* HfMoN in P3m1, no. 156: DFT-PBEsol B_0 239 GPa
* MgZnSe2 in P3m1: PET-OMat-S (machine-learned potential) B_0 49 GPa
* ScAl2Rh in P4/mmm, no. 123: DFT-PBEsol B_0 128 GPa
* CuAgI2 in P-4m2, no. 115: GFN1-xTB (tight binding) B_0 47 GPa
* rock salt LiF: PET-OMAD-S (machine-learned potential) B_0 86 GPa [measured: bulk modulus = 66.5 GPa (ultrasonic)]
* Li2ZnCdAs2 in P-4m2, no. 115: PET-OMAD-S (machine-learned potential) B_0 54 GPa
* rutile-type SiO2, +1% [100] uniaxial strain: DFT-PBEsol B_0 287 GPa [measured: unstrained SiO2 (rutile, P42/mnm): bulk modulus = 298 GPa (300 K)]
* rock salt KF: DFT-PBE B_0 29 GPa [measured: bulk modulus = 31.6 GPa (rock salt, 295 K, adiabatic, from single-crystal constants, ultrasonic pulse)]
* ZrCoAs in F-43m, no. 216: AM05 B_0 169 GPa
* MgPb2S2Se in I4/mmm, no. 139: DFT-PBEsol B_0 57 GPa
* Ni3Y2S2 in R-3m, no. 166: DFT-PBEsol B_0 92 GPa
* In4SbN3 in P-43m, no. 215: PET-OMAD-S (machine-learned potential) B_0 93 GPa
* Rh in Fm-3m: DFT-PBE B_0 253 GPa [measured: bulk modulus = 270.4 GPa (measurement temperature between 1 and 300 K)]
* rock salt ZrC: DFT-PBEsol B_0 237 GPa [measured: bulk modulus = 227.9 GPa (NaCl type)]
* NaCl-type SrS, at 4 GPa: DFT-PBEsol B_0 70 GPa [measured: SrS (Fm-3m) at ambient pressure: bulk modulus = 58 GPa]
* B2 RhAl in Pm-3m, no. 221: DFT-PBEsol B_0 213 GPa
* zircon-type LuVO4 in I41/amd: DFT-PBEsol B_0 147 GPa [measured: bulk modulus = 147 GPa (powder, high-pressure X-ray diffraction in methanol-ethanol)]
* PdCd in P4/mmm, no. 123: SevenNet-0 (machine-learned potential) B_0 114 GPa
* TiTaCN in P4/mmm, no. 123: DFT-r2SCAN B_0 316 GPa
* Nb2W2C3 in I4/mmm, no. 139: SevenNet-0 (machine-learned potential) B_0 322 GPa
* TiAgAl2 in P4/mmm, no. 123: EAM (force field) (remark: doubtful: it relaxed to a cell whose proportions differ from the given one's by over 8%) B_0 83 GPa
* zinc blende BeSe in F-43m, no. 216, at 12 GPa: PET-OMAD-S (machine-learned potential) B_0 123 GPa [measured: BeSe (zincblende, F-43m) at ambient pressure: bulk modulus = 92 GPa]
* 3C-GaP, +0.8% (001) biaxial strain: DFT-PBEsol B_0 82 GPa [measured: unstrained GaP (F-43m): bulk modulus = 88.7 GPa]
* TaP in I41md, no. 109: DFT-PBEsol B_0 220 GPa [measured: bulk modulus = 225 GPa (synchrotron XRD in a diamond anvil cell)]
* Mo3Ag in Pm-3m, no. 221: PET-OMAD-S (machine-learned potential) B_0 231 GPa
* CuBr in P63mc, no. 186: PET-OMAD-S (machine-learned potential) B_0 54 GPa [measured: CuBr (F-43m): bulk modulus = 38.7 GPa]
* Si7Ge in P-43m: PET-OMAD-S (machine-learned potential) B_0 85 GPa
* GaAl2As3 in P3m1, no. 156: PET-OMAD-S (machine-learned potential) B_0 66 GPa
* α-Ta2C, at 6 GPa: DFT-PBEsol B_0 298 GPa
* SnPb2S2Se in I4/mmm, no. 139: PET-OMAD-S (machine-learned potential) B_0 53 GPa
* rock salt BaO in Fm-3m, no. 225: DFT-PBEsol B_0 78 GPa [measured: bulk modulus = 68.5 GPa]
* pyrite-type FeSe2: PET-OMAD-S (machine-learned potential) B_0 137 GPa [measured: FeSe2 (marcasite-type orthorhombic, Pnnm): bulk modulus = 121.6 GPa (single crystal, 300 K, single-crystal X-ray microdiffraction in diamond anvil cell)]